Calculated properties

Q: What does r2SCAN give for tetragonal Hf4Fe (I4/m)?
A: The magnetization M is 0.07 μB/atom.

Task: estimate the vdW-DF3-opt1 result for a (10-10) film of Ca2MgRh3 (about 10 Å thick (on the ordered crystal's own axes)).
Answer: electron work function 3.24 eV

Q: What does r2SCAN give for ErSF (P4/nmm) (remark: not the ground state)?
A: The cell volume per atom is 16.0 Å^3/atom.
As measured, it has a volume of 15.94 Å³/atom (diffraction).

Q: What does r2SCAN give for a (001)-oriented surface of orthorhombic Mg2YPd (Cmcm) (16.5 Å thick film)?
A: The E_surf is 1.00 J/m².